{"compound": "RhCo4", "space_group": "P-6m2", "method": "HSE12s", "D(E) averaged from about 0.4 eV below to about 0.4 eV above EF [states/eV per atom]": 0.390, "spin polarization near EF [%]": -29.50, "maximum site-projected spin moment [μ_B]": 2.452}
{"compound": "Na2AcSbTe4", "space_group": "P2/m", "method": "HSE06 hybrid DFT", "calculated largest energy gap near the Fermi level [eV]": 1.267, "calculated energy separation between the highest filled and lowest empty states [eV]": 1.267}
{"compound": "(100) BaCrS2 surface", "space_group": "P4/nmm", "system": "film thickness 6.8 Å", "method": "HSE06 hybrid DFT", "remark": "doubtful: it includes the strain energy of another functional's geometry", "specific surface energy [J/m²]": 0.60}
{"compound": "ScAgSe2", "space_group": "R3m", "system": "neutral Sc-on-Ag antisite, 28-atom cell", "method": "r2SCAN meta-GGA", "average nearest-neighbor outward relaxation at the defect site [Å]": -0.076, "maximum host-atom displacement [Å]": 0.120}
{"compound": "Cs2TlSb", "space_group": "P21/m", "method": "PET-MAD-S 1.6 (machine-learned potential)", "remark": "without LO-TO splitting", "ω_max(Γ) [1/cm]": 115}
{"compound": "YRh2Sn", "space_group": "I4/mmm", "method": "HSE06 hybrid DFT", "remark": "doubtful: it includes the strain energy of another functional's geometry", "ΔEf [eV per atom]": -1.02}
{"compound": "Ca2Ta2O7", "space_group": "Fd-3m", "system": "Re incorporated on the Ca sublattice (Re_Ca), 1/8 substitution", "method": "PET-OMat-S (machine-learned potential)", "substitutional energy [eV]": 8.26}
{"compound": "MgCoO3", "space_group": "R-3", "system": "(0001) surface, 9.0 Å film", "method": "HSE03", "maximum site-projected spin moment [μ_B]": 1.035}
{"compound": "V5Ga2Si", "space_group": "I4/mcm", "method": "DFT (PBEsol)", "ΔEf [eV per atom]": -0.31}
{"compound": "(100) CoPt3Ni2 surface", "space_group": "C2/m", "system": "film thickness 6.5 Å", "method": "DFT-LDA", "D(E) averaged from about 0.2 eV below to about 0.2 eV above EF [states/eV per atom]": 1.595, "spin polarization near EF [%]": -65.17, "maximum site-projected spin moment [μ_B]": 1.954}
{"compound": "Ba3Sc2O7", "space_group": "I4/mmm", "system": "neutral O vacancy defect (v_O) (site 3 of 3), pure-element reservoirs, 24-atom supercell", "method": "DFT (PBEsol)", "E_f [eV]": -0.04}
{"compound": "(0001) LaBiO3 surface", "space_group": "R-3", "system": "film thickness 9.9 Å", "method": "SCAN", "remark": "doubtful: it includes the strain energy of another functional's geometry", "specific surface energy [J/m²]": 1.08}
{"compound": "YSi2", "space_group": "P6/mmm", "system": "Gd substituting for Y, 1 in 8", "method": "PET-OMat-S (machine-learned potential)", "substitutional energy [eV]": -0.16}
{"compound": "YVO4", "space_group": "I41/amd", "method": "M06-2X", "calculated largest energy gap near the Fermi level [eV]": 7.751, "calculated energy separation between the highest filled and lowest empty states [eV]": 7.751, "lab value": "band gap 3.8 eV (zircon, single crystal, optical absorption and reflectance)"}
{"compound": "Mo2Cr", "space_group": "P-3m1", "method": "MACE-MPA-0 (machine-learned potential)", "V/N [Å^3/atom]": 14.5}
{"compound": "MnFe6Ni7", "space_group": "P4/mmm", "method": "DFT (PBEsol)", "lattice constant a [Å]": 2.455, "c-axis lattice parameter [Å]": 24.83}
{"compound": "Cd2Zn3S5", "space_group": "Cm", "system": "(010) surface, 3.9 Å film", "method": "HISS", "calculated minimum direct band gap [eV]": 3.973}
{"compound": "GaAl6As7", "space_group": "R3", "system": "neutral Al vacancy defect (v_Al) (site 1 of 2), 56-atom simulation cell", "method": "HSE06+SOC", "calculated largest energy gap near the Fermi level [eV]": 1.081, "total magnetization of the cell [μ_B]": 2.945, "maximum site-projected spin moment [μ_B]": 0.281, "maximum magnitude of the site-projected orbital moment [μ_B]": 0.006}
{"compound": "(101) Hf5Te4 surface", "space_group": "I4/m", "system": "film thickness 14.1 Å", "method": "r2SCAN+D3(BJ)", "D(E) averaged from about 0.2 eV below to about 0.2 eV above EF [states/eV per atom]": 0.595}
{"compound": "Nb2CN", "space_group": "P-6m2", "method": "HSE03", "D(E) averaged from about 0.4 eV below to about 0.4 eV above EF [states/eV per atom]": 0.341}
{"compound": "Sr3CaO4", "space_group": "Pm-3m", "method": "HSE06 hybrid DFT", "calculated Eg [eV]": 4.84}
{"compound": "Ta5W4Zn", "space_group": "P4/mmm", "method": "r2SCAN+SOC", "remark": "doubtful: it includes the strain energy of another functional's geometry", "ΔEf [eV per atom]": -0.07}
{"compound": "BeAs2", "space_group": "P21/c", "system": "neutral As vacancy defect (v_As) (site 1 of 4), 48-atom simulation cell", "method": "r2SCAN meta-GGA", "average nearest-neighbor outward relaxation at the defect site [Å]": 0.022, "maximum host-atom displacement [Å]": 0.266}
{"compound": "CoNiCu2", "space_group": "R3m", "system": "neutral Cu-on-Ni antisite, 36-atom cell", "method": "optB88-vdW", "D(E) averaged from about 0.4 eV below to about 0.4 eV above EF [states/eV per atom]": 0.868, "spin polarization near EF [%]": -55.77, "total magnetization of the cell [μ_B]": 18.18, "maximum site-projected spin moment [μ_B]": 1.564}